{"formula": "V3Ti3Ge5", "sg": "C2/m, #12", "xc": "r²SCAN", "net moment [μB per atom]": 0.0}
{"formula": "RhSc3Y", "sg": "Pmmn, #59", "xc": "r²SCAN", "net moment [μB per atom]": 0.0}
{"formula": "RbAgPuSe3", "sg": "Cmcm", "xc": "r2SCAN+rVV10", "net moment [μB per atom]": 0.0}
{"formula": "Rh4NiMn3", "sg": "Pmmm, #47", "xc": "r²SCAN", "net moment [μB per atom]": 0.5}
{"formula": "RuNiSrB2", "sg": "I-4m2, #119", "xc": "r²SCAN", "net moment [μB per atom]": 0.0}
{"formula": "NiSe2O6", "sg": "P21/c, #14", "xc": "r2SCAN+U", "net moment [μB per atom]": 0.0}
{"formula": "Ni4FeY", "sg": "Cmmm, #65", "xc": "r²SCAN", "net moment [μB per atom]": 0.7, "experimental value": "Ni4FeY (alloy, P6/mmm): saturation moment per atom 0.6667 μB (4 K, magnetometry up to 21 kOe)"}
{"formula": "Mn3CrSc2", "sg": "P63/mmc, #194", "xc": "r²SCAN", "net moment [μB per atom]": 0.0}
{"formula": "PaKCsCl6", "sg": "P-31c, #163", "xc": "r2SCAN+rVV10", "net moment [μB per atom]": 0.1}
{"formula": "Cr3O8", "sg": "Pnnm, #58", "xc": "r2SCAN+U", "net moment [μB per atom]": 0.2}
{"formula": "UGa2PbBr8", "sg": "P2/m, #10", "xc": "r2SCAN+U", "net moment [μB per atom]": 0.2}
{"formula": "HfMnY2O6", "sg": "P21/c, #14", "xc": "r2SCAN+U", "net moment [μB per atom]": 0.0}
{"formula": "FeAgZn2", "sg": "R-3m", "xc": "r²SCAN", "net moment [μB per atom]": 0.0}
{"formula": "MnKP", "sg": "P4/nmm, #129", "xc": "r2SCAN+rVV10", "net moment [μB per atom]": 0.0}
{"formula": "Ca2Co2GeN", "sg": "Immm", "xc": "r²SCAN", "net moment [μB per atom]": 0.0}
{"formula": "Cr2VSi6", "sg": "C222, #21", "xc": "r²SCAN", "net moment [μB per atom]": 0.1}